According to DFT (PBEsol), RuCo$_{5}$ (Amm2) has a density of states within about 0.2 eV of the Fermi level of 1.166 states/eV per atom, a spin polarisation near the Fermi level of -11.96 % and a largest spin moment on one atom of 1.657 μB.
According to DFT (PBE), Mo$_{4}$Re (C2/m) (-0.5% biaxial strain in the (001) plane) has a density of states within about 0.2 eV of the Fermi level of 0.816 states/eV per atom.
According to DFT (PBE), Ga$_{3}$ScO$_{6}$ (R32) has an electron effective mass of 0.31 electron masses.
According to rev-vdW-DF2, MoReS$_{4}$ (Cm) has a theoretical band gap of 0.00 eV.
According to MACE-MPA-0+D3(BJ) (machine-learned potential), Al2TeO6 (Cmmm) has a bulk modulus of 204 GPa.
According to MACE-MPA-0 (machine-learned potential), fluorite-type AuIn$_{2}$ has a volume of 25.0 Å³ per atom. Experimentally, it has a volume of 22.91 Å³/atom (diffraction).
According to PET-MAD-S 1.6 (machine-learned potential), Ti$_{2}$TaNbRu$_{4}$ (Pmmm) has a bulk modulus of 165 GPa.
According to DFT (PBE), MoCrSe$_{6}$ (Fm$\bar{3}$m) (on the lattice of MoCrS6) has a mean distance to the nearest neighbour of 2.259 Å and a mean distance from the Se site to its 2 nearest neighbours of 2.295 Å.
According to DFT (PBEsol), Sn (Imma) (-1.5% biaxial strain in the (001) plane) has a longest distance from Sn to its first shell of neighbours of 3.469 Å and a strain normal to the (001) plane of 0.678 %.
At the DFT (r2SCAN) level, Ga$_{3}$Al$_{3}$PAs$_{5}$ (P3m1) shows an elastic Debye temperature of 388.6 K.
At the DFT (r2SCAN) level, TaSbO5 (I4mm) shows a lattice constant a of 5.287 Å, a lattice constant c of 9.228 Å, a density of 4.926 g/cm³ and a mean distance to the nearest neighbour of 1.895 Å.
At the DFT (PBE) level, RuNiSi$_{4}$ (R$\bar{3}$m) (at 3 GPa) shows a density of states within about 0.2 eV of the Fermi level of 0.348 states/eV per atom.
At the DFT (r2SCAN) level, NbWMo2 (Fm-3m) shows a density of states within about 0.2 eV of the Fermi level of 0.467 states/eV per atom and a mean Fermi velocity of 7.301 10⁵ m/s.
According to PBE+U, Y$_{2}$CrSbO$_{7}$ (Imma) has a magnetic moment of 0.27 μB per atom. In experiments on Y2CrSbO7 (pyrochlore, Cr/Sb disordered, Fd-3m), the saturation moment per atom is 0.2355 μB (powder, in a saturating field, SQUID magnetometry).
According to rev-vdW-DF2, Sn$_{2}$Ge$_{2}$SeS$_{2}$Te (Pm) (-0.8% uniaxial strain along [001]) (remark: doubtful: the k-points may have missed a band edge, or a crossing of bands) has a theoretical band gap of 0.46 eV.
According to SevenNet-l3i5 (machine-learned potential), Co$_{3}$Ni$_{2}$Pd (P$\bar{3}$m1) has a shear modulus (Hill average) of 78.52 GPa, a Young's modulus (Hill average) of 213.6 GPa, an elastic constant C11 of 385.8 GPa, an elastic constant C12 of 191.8 GPa, an elastic constant C13 of 175.4 GPa and an elastic constant C33 of 433.8 GPa.